Calculated properties

Li2TaSbO6 (P4/m), at 12 GPa; DFT-PBE; a: 5.276 Å; c lattice constant: 3.877 Å; volumetric mass density: 6.348 g/cm3; average nearest-neighbour interatomic distance: 2.021 Å; minimum distance from O to its nearest neighbors: 1.938 Å; longest O bond length in the first coordination shell: 1.962 Å
Ru4GeSi3 (R3); DFT-r2SCAN; a: 6.685 Å; c lattice constant: 8.293 Å; volumetric mass density: 8.709 g/cm3; average nearest-neighbour interatomic distance: 2.397 Å
B2 LuIr (Pm-3m); DFT-r2SCAN; a: 3.342 Å; volumetric mass density: 16.33 g/cm3; average nearest-neighbour interatomic distance: 2.895 Å; minimum distance from Ir to its nearest neighbors: 2.895 Å; longest Ir bond length in the first coordination shell: 2.895 Å; vs measured: a = 3.332 Å (diffraction)
In8AsPSb6 (Imm2), [100] axis strained uniaxially by +0.75%; DFT-r2SCAN; a: 9.142 Å; b-axis lattice constant: 9.087 Å; c lattice constant: 12.80 Å; volumetric mass density: 5.482 g/cm3; average nearest-neighbour interatomic distance: 2.724 Å; minimum distance from Sb to its nearest neighbors: 2.789 Å
TiSi2O6 (C222), at 3 GPa; DFT-PBEsol; a: 5.110 Å; b-axis lattice constant: 9.318 Å; c lattice constant: 5.793 Å; volumetric mass density: 2.408 g/cm3; average nearest-neighbour interatomic distance: 1.634 Å; ⟨dNN⟩ (Ti site, 4-fold coordination): 1.790 Å
MgZnGe2O4 (Pm), 50% unlike-species pairs, Pm ordering; DFT-r2SCAN; a: 5.317 Å; b-axis lattice constant: 3.132 Å; c lattice constant: 6.942 Å; volumetric mass density: 4.304 g/cm3; average nearest-neighbour interatomic distance: 1.894 Å
Co2TeS2O8 (C2/c); PBE+U; a: 13.28 Å; b-axis lattice constant: 5.149 Å; c lattice constant: 11.88 Å; β angle of the conventional unit cell: 100.5 °
Nb2AsP (Cm); DFT-r2SCAN; a: 12.09 Å; b-axis lattice constant: 3.386 Å; c lattice constant: 10.22 Å; volumetric mass density: 7.236 g/cm3; average nearest-neighbour interatomic distance: 2.558 Å; β angle of the conventional unit cell: 106.3 °
CoPt2NiSi4 (Pm), +1% biaxial strain in the (001) plane; DFT-PBE; a: 5.427 Å; b-axis lattice constant: 3.462 Å; c lattice constant: 5.855 Å; volumetric mass density: 9.361 g/cm3; average nearest-neighbour interatomic distance: 2.331 Å; minimum distance from Co to its nearest neighbors: 2.290 Å
Mo2Ru (Fm-3m), at 3 GPa; DFT (LDA); a: 5.858 Å; volumetric mass density: 9.679 g/cm3; average nearest-neighbour interatomic distance: 2.537 Å; ⟨dNN⟩ (Ru site, 8-fold coordination): 2.537 Å
Ga6AlAs6Sb (Cm); DFT-PBEsol; a: 13.48 Å; b-axis lattice constant: 4.071 Å; c lattice constant: 12.20 Å; volumetric mass density: 5.067 g/cm3; average nearest-neighbour interatomic distance: 2.473 Å; β angle of the conventional unit cell: 95.75 °
In4SbAs2P (P-42m); DFT-PBEsol; a: 6.156 Å; c lattice constant: 6.131 Å; volumetric mass density: 5.445 g/cm3; average nearest-neighbour interatomic distance: 2.625 Å; minimum distance from As to its nearest neighbors: 2.652 Å; longest As bond length in the first coordination shell: 2.652 Å